First-principles data

Compound; Symmetry; Functional; B_0 [GPa]; lab value
Y5N3F4; R-3m; r2SCAN+D4; 122; -
As2S3; Pna21; r2SCAN+rVV10; 16; As2S3 (amorphous): bulk modulus = 13 GPa (adiabatic)
Zn2GeO4; R-3; r²SCAN; 122; bulk modulus = 117.8 GPa (powder, 295 K, synchrotron X-ray diffraction in a diamond anvil cell)
CoMg15O16; P4/mmm; r2SCAN+U; 168; -